DFT results

At the DFT-PBEsol level, Cd2ZnSe3 in I-4m2 shows a unit-cell edge length a of 4.183 Å, a c lattice constant of 17.96 Å, a density ρ of 5.572 g/cc and an avg. NN distance rNN of 2.547 Å.
At the DFT-PBEsol level, CdZnSSe in R3m shows a unit-cell edge length a of 4.048 Å, a c lattice constant of 19.88 Å, a density ρ of 5.100 g/cc and an avg. NN distance rNN of 2.398 Å.
At the DFT-PBEsol level, ScInN2 in P3m1 (+2.4% biaxial strain in the (0001) plane) shows a unit-cell edge length a of 3.615 Å, a c lattice constant of 5.226 Å, a density ρ of 5.274 g/cc, an avg. NN distance rNN of 2.119 Å, a d_min(In–first shell) of 2.155 Å and a distance from indium to the furthest atom in its first coordination sphere of 2.188 Å.
According to DFT-PBEsol, rutile-type osmium(IV) oxide (under biaxial strain of -3% in the (110) plane) has a unit-cell edge length a of 4.426 Å, a c lattice constant of 3.085 Å, a density ρ of 12.23 g/cc, an avg. NN distance rNN of 1.916 Å, a d_min(Os–first shell) of 1.884 Å and a distance from osmium to the furthest atom in its first coordination sphere of 1.984 Å. Experiment gives unstrained OsO2 (tetragonal, P42/mnm) a = 4.51, c = 3.19 Å and a density of 11.4 g/cm³ (298 K).
According to DFT-PBEsol, VWC in Pmn21 has a unit-cell edge length a of 2.930 Å, a lattice parameter b of 5.112 Å, a c lattice constant of 4.580 Å, a density ρ of 11.95 g/cc and an avg. NN distance rNN of 2.029 Å.
At the DFT-r2SCAN level, anti-rutile dititanium nitride shows a unit-cell edge length a of 4.935 Å, a c lattice constant of 3.023 Å, a density ρ of 4.950 g/cc and an avg. NN distance rNN of 2.072 Å. As measured, Ti2N (P42/mnm) has a = 4.945, c = 3.034 Å (rutile) and a density of 4.913 g/cm³ (X-ray density).
At the DFT-PBEsol level, Na2O in Fm-3m shows a unit-cell edge length a of 5.529 Å, a density ρ of 2.436 g/cc, an avg. NN distance rNN of 2.394 Å, a d_min(Na–first shell) of 2.394 Å and a distance from sodium to the furthest atom in its first coordination sphere of 2.394 Å. In experiments on it, a = 5.55 Å (295 K) and the density is 2.36 g/cm³.
According to DFT-PBEsol, rutile rhodium(IV) oxide (at p = 3 GPa) has a unit-cell edge length a of 4.446 Å, a c lattice constant of 3.072 Å, a density ρ of 7.377 g/cc, an avg. NN distance rNN of 1.931 Å, a d_min(Rh–first shell) of 1.931 Å and a distance from rhodium to the furthest atom in its first coordination sphere of 1.957 Å. As measured, RhO2 (P42/mnm) at ambient pressure has a density of 7.2 g/cm³. As measured, RhO2 (rutile, P42/mnm) at ambient pressure has a = 4.486, c = 3.088 Å.
At the DFT-r2SCAN level, α-GeTe in R3m (+0.8% biaxial strain in the (0001) plane) shows a unit-cell edge length a of 4.220 Å, a c lattice constant of 10.92 Å, a density ρ of 5.920 g/cc, an avg. NN distance rNN of 2.827 Å, a d_min(Ge–first shell) of 2.827 Å and a distance from germanium to the furthest atom in its first coordination sphere of 3.287 Å. As measured, unstrained GeTe (R3m) has a = 4.16, c = 10.677 Å (powder XRD). As measured, unstrained GeTe (rhombohedral, low-temperature, R3m) has a density of 6.2 g/cm³ (experimental density).
According to DFT-PBEsol, cubic mercury difluoride has a unit-cell edge length a of 5.549 Å, a density ρ of 9.277 g/cc, an avg. NN distance rNN of 2.403 Å and a mean nearest-neighbour (NN) distance of mercury for a coordination number of 8 of 2.403 Å. Measurements on HgF2 (Fm-3m) find a = 5.54 Å (fluorite type).
At the DFT-r2SCAN level, Sn2GeSi in P-4m2 (+1.2% biaxial strain in the (001) plane) shows a unit-cell edge length a of 4.345 Å, a c lattice constant of 6.000 Å, a density ρ of 4.957 g/cc, an avg. NN distance rNN of 2.633 Å, a d_min(Si–first shell) of 2.625 Å and a distance from silicon to the furthest atom in its first coordination sphere of 2.625 Å.
At the DFT-PBEsol level, NaCl-type lanthanum monosulphide (at p = 0.5 GPa) shows a unit-cell edge length a of 5.795 Å, a density ρ of 5.835 g/cc, an avg. NN distance rNN of 2.897 Å, a d_min(La–first shell) of 2.897 Å, a distance from lanthanum to the furthest atom in its first coordination sphere of 2.897 Å and a ΔV/V of -0.529 %. As measured, LaS (cubic, Fm-3m) at ambient pressure has a density of 5.75 g/cm³. As measured, LaS (rock-salt, Fm-3m) at ambient pressure has a = 5.84 Å.
At the DFT-PBEsol level, B2 CuZn (under biaxial strain of +1% in the (111) plane) shows a unit-cell edge length a of 2.922 Å, a density ρ of 8.583 g/cc, an avg. NN distance rNN of 2.503 Å, a d_min(Cu–first shell) of 2.503 Å, a distance from copper to the furthest atom in its first coordination sphere of 2.539 Å and a lattice strain Δd/d0 of the (111) planes of -0.613 %. Measurements on unstrained CuZn (CsCl type (B2), Pm-3m) find a = 2.951 Å. Measurements on unstrained CuZn (zhanghengite, Pm-3m) find a density of 8.32 g/cm³ (calculated from X-ray cell).
At the DFT-PBEsol level, Zn2STe in P3m1 (under biaxial strain of -3% in the (0001) plane) shows a unit-cell edge length a of 3.915 Å, a c lattice constant of 6.766 Å, a density ρ of 5.371 g/cc, an avg. NN distance rNN of 2.373 Å, a d_min(Te–first shell) of 2.535 Å and a distance from tellurium to the furthest atom in its first coordination sphere of 2.621 Å.
At the DFT-PBEsol level, rock-salt potassium bromide (at p = 1.5 GPa) shows a unit-cell edge length a of 6.385 Å, a density ρ of 3.037 g/cc, an avg. NN distance rNN of 3.192 Å, a d_min(K–first shell) of 3.192 Å, a distance from potassium to the furthest atom in its first coordination sphere of 3.192 Å and a ΔV/V of -7.623 %. As measured, KBr (Fm-3m) at ambient pressure has a = 6.59 Å (298 K). As measured, KBr (cubic, Fm-3m) at ambient pressure has a density of 2.75 g/cm³ (specific gravity).
At the DFT-PBEsol level, BeZnSeTe in R3m (under biaxial strain of -2% in the (0001) plane) shows a unit-cell edge length a of 3.896 Å, a c lattice constant of 19.63 Å, a density ρ of 5.423 g/cc, an avg. NN distance rNN of 2.308 Å, a d_min(Se–first shell) of 2.205 Å and a distance from selenium to the furthest atom in its first coordination sphere of 2.417 Å.
According to DFT-r2SCAN, zinc-blende mercury(II) telluride (at p = 4 GPa) has a unit-cell edge length a of 6.402 Å, a density ρ of 8.307 g/cc, an avg. NN distance rNN of 2.772 Å, a d_min(Hg–first shell) of 2.772 Å, a distance from mercury to the furthest atom in its first coordination sphere of 2.772 Å and a ΔV/V of -7.800 %. Experimentally, HgTe (zincblende, F-43m) at ambient pressure has a = 6.46 Å (ambient conditions) and a density of 8.1 g/cm³ (300 K).
According to DFT-PBEsol, rock-salt BaSe in Fm-3m has a unit-cell edge length a of 6.558 Å, a density ρ of 5.094 g/cc, an avg. NN distance rNN of 3.279 Å, a d_min(Se–first shell) of 3.279 Å and a distance from selenium to the furthest atom in its first coordination sphere of 3.279 Å. As measured, it has a = 6.59 Å (powder, X-ray diffraction) and a density of 5.02 g/cm³ (B1).
At the DFT-PBEsol level, YScAlN3 in P3m1 (-1% biaxial strain in the (0001) plane) shows a unit-cell edge length a of 3.148 Å, a c lattice constant of 7.736 Å, a density ρ of 5.074 g/cc, an avg. NN distance rNN of 2.197 Å, a d_min(N–first shell) of 2.127 Å and a distance from nitrogen to the furthest atom in its first coordination sphere of 2.333 Å.
According to DFT-r2SCAN, rock-salt lithium chloride in Fm-3m has a unit-cell edge length a of 5.087 Å, a density ρ of 2.139 g/cc, an avg. NN distance rNN of 2.543 Å and a mean nearest-neighbour (NN) distance of lithium for a coordination number of 6 of 2.543 Å. Measurements on LiCl (Fm-3m) find a = 5.14 Å (rock-salt, 323 K, salt in PDMS foam, dry N2, partly dehydrated, in situ XRD) and a density of 2.068 g/cm³ (rock-salt, 298 K).
At the DFT-r2SCAN level, L11 PtCu in R-3m (at p = 1.5 GPa) shows a unit-cell edge length a of 2.709 Å, a c lattice constant of 12.79 Å, a density ρ of 15.85 g/cc, an avg. NN distance rNN of 2.644 Å, a d_min(Cu–first shell) of 2.644 Å and a distance from copper to the furthest atom in its first coordination sphere of 2.709 Å. In the lab, PtCu (L1_1 (rhombohedral, ordered), R-3m) at ambient pressure shows a = 2.7, c = 12.9 Å. In the lab, PtCu (hongshiite, R-3m) at ambient pressure shows a density of 15.75 g/cm³.
At the DFT-PBEsol level, marcasite-type RuAs2 in Pnnm (-1% biaxial strain in the (001) plane) shows a unit-cell edge length a of 5.378 Å, a lattice parameter b of 6.109 Å, a c lattice constant of 2.984 Å, a density ρ of 8.501 g/cc, an avg. NN distance rNN of 2.412 Å and a d_min(Ru–first shell) of 2.412 Å. In experiments on RuAs2 (Pnnm), a = 5.428, b = 6.183, c = 2.969 Å (diffraction, on the paper's own axes). In experiments on unstrained RuAs2 (loellingite, Pnnm), the density is 8.364 g/cm³ (298 K).
According to DFT-PBEsol, α-elemental tin in Fd-3m (+1% [111] uniaxial strain) has a unit-cell edge length a of 6.551 Å, a density ρ of 5.610 g/cc, an avg. NN distance rNN of 2.835 Å, a d_min(Sn–first shell) of 2.835 Å, a distance from tin to the furthest atom in its first coordination sphere of 2.842 Å and an average lateral strain of -0.266 %. In experiments on unstrained Sn (diamond cubic, Fd-3m), a = 6.491 Å (phase stable below 13.2 C). In experiments on unstrained Sn (gray, Fd-3m), the density is 5.76 g/cm³.
At the DFT-PBEsol level, Li2CuSb in F-43m (-1% [111] uniaxial strain) shows a unit-cell edge length a of 6.237 Å, a density ρ of 5.453 g/cc, an avg. NN distance rNN of 2.678 Å, a d_min(Cu–first shell) of 2.677 Å, a distance from copper to the furthest atom in its first coordination sphere of 2.709 Å and an average lateral strain of 0.098 %.